In the lab, WP2 (C2/m) shows a = 8.49, b = 3.162, c = 7.456 Å (alpha, monoclinic OsGe2-type, single crystal, single-crystal X-ray diffraction, on the paper's own axes) and a density of 9.3 g/cm³ (α).
Task: estimate the DFT-r2SCAN result for monoclinic WP2.
Answer: lattice constant a 8.481 Å, lattice constant b 3.191 Å, lattice constant c 7.475 Å, density 9.252 g/cm³, mean distance to the nearest neighbour 2.384 Å and β of the conventional cell 119.3 °

Q: What does DFT-PBEsol give for Ba2YGaS5 (Cmc21, No. 36)?
A: The lattice constant a is 4.003 Å, the lattice constant b is 17.90 Å, the lattice constant c is 12.77 Å, the density is 4.309 g/cm³, the mean distance to the nearest neighbour is 2.581 Å and the shortest distance from S to its first shell of neighbours is 2.223 Å.

Q: What does DFT-PBE give for ZrTiSi2 (Pmm2, No. 25)?
A: The lattice constant a is 3.778 Å, the lattice constant b is 3.874 Å, the lattice constant c is 4.485 Å, the density is 4.940 g/cm³, the mean distance to the nearest neighbour is 2.707 Å and the shortest distance from Ti to its first shell of neighbours is 2.706 Å.

Task: estimate the PBE+U result for LiFe2Co3O8 (R3m, No. 160).
Answer: lattice constant a 5.783 Å and lattice constant c 14.25 Å

Q: What does DFT-PBE give for Bi2RuFeO6 (R3, No. 146) (-1.2% biaxial strain in the (0001) plane) (remark: not the ground state)?
A: The lattice constant a is 5.595 Å, the lattice constant c is 14.12 Å, the density is 8.734 g/cm³, the mean distance to the nearest neighbour is 2.078 Å, the shortest distance from Fe to its first shell of neighbours is 1.972 Å and the longest distance from Fe to its first shell of neighbours is 2.175 Å.

Q: What does DFT-PBEsol give for In2GaPAs2 (Cm) (+2% biaxial strain in the (001) plane)?
A: The lattice constant a is 14.02 Å, the lattice constant b is 4.234 Å, the lattice constant c is 5.790 Å, the density is 5.139 g/cm³, the mean distance to the nearest neighbour is 2.477 Å and the shortest distance from Ga to its first shell of neighbours is 2.380 Å.

Task: estimate the DFT (LDA) result for SnSi3O8 (R3m) (at 5 GPa).
Answer: lattice constant a 5.331 Å, lattice constant c 27.12 Å, density 2.470 g/cm³, mean distance to the nearest neighbour 1.608 Å, shortest distance from O to its first shell of neighbours 1.567 Å and longest distance from O to its first shell of neighbours 1.614 Å

Q: What does DFT-r2SCAN give for SiGeO4 (I41md, No. 109)?
A: The lattice constant a is 6.082 Å, the lattice constant c is 5.556 Å, the density is 5.323 g/cm³ and the mean distance to the nearest neighbour is 1.785 Å.

As measured, B13C2 (R-3m) has a = 5.633, c = 12.164 Å (rhombohedral, 300 K, X-ray diffraction). As measured, B6.5C (alloy, R-3m) has a density of 2.44 g/cm³ (X-ray).
Q: What does DFT-r2SCAN give for rhombohedral B13C2?
A: The lattice constant a is 5.648 Å, the lattice constant c is 12.09 Å, the density is 2.454 g/cm³, the mean distance to the nearest neighbour is 1.635 Å, the shortest distance from C to its first shell of neighbours is 1.436 Å and the longest distance from C to its first shell of neighbours is 1.606 Å.

Q: What does DFT-PBEsol give for Sc3GaN4 (R-3m, No. 166)?
A: The lattice constant a is 3.137 Å, the lattice constant c is 60.51 Å, the density is 5.035 g/cm³ and the mean distance to the nearest neighbour is 2.199 Å.

Task: estimate the DFT-PBE result for Co4NiSi10 (C2/m, No. 12) (-1.6% uniaxial strain along [001]).
Answer: lattice constant a 12.62 Å, lattice constant b 3.819 Å, lattice constant c 9.261 Å, density 4.962 g/cm³, mean distance to the nearest neighbour 2.308 Å and shortest distance from Si to its first shell of neighbours 2.292 Å

Task: estimate the DFT-r2SCAN result for HfZr3O8 (Pmmm).
Answer: lattice constant a 3.593 Å, lattice constant b 5.082 Å, lattice constant c 7.187 Å, density 7.342 g/cm³ and mean distance to the nearest neighbour 2.196 Å

Experimentally, CuP2 (P21/c) has a = 5.8, b = 4.806, c = 7.526 Å (X-ray diffraction, on the paper's own axes). Experimentally, unstrained CuP2 (P21/c) has a density of 4.2 g/cm³.
Q: What does DFT-PBEsol give for CuP2 (P21/c, No. 14) (+1.6% uniaxial strain along [010])?
A: The lattice constant a is 5.710 Å, the lattice constant b is 4.840 Å, the lattice constant c is 7.388 Å, the density is 4.426 g/cm³, the mean distance to the nearest neighbour is 2.214 Å and the shortest distance from Cu to its first shell of neighbours is 2.241 Å.

Task: estimate the DFT-PBE result for Hf2CoGeSi3 (Cmcm, No. 63).
Answer: lattice constant a 3.717 Å, lattice constant b 32.21 Å and lattice constant c 3.702 Å

Task: estimate the DFT-PBEsol result for LaY3O6 (R3, No. 146) (-0.5% biaxial strain in the (0001) plane).
Answer: lattice constant a 5.828 Å, lattice constant c 15.10 Å, density 5.624 g/cm³, mean distance to the nearest neighbour 2.232 Å, shortest distance from O to its first shell of neighbours 2.211 Å and longest distance from O to its first shell of neighbours 2.536 Å

Task: estimate the PBE+D3(BJ) result for W2MoVS8 (Pmm2) (+0.75% biaxial strain in the (010) plane).
Answer: lattice constant a 3.174 Å, lattice constant b 11.88 Å, lattice constant c 5.502 Å, density 6.170 g/cm³, mean distance to the nearest neighbour 2.383 Å and shortest distance from W to its first shell of neighbours 2.387 Å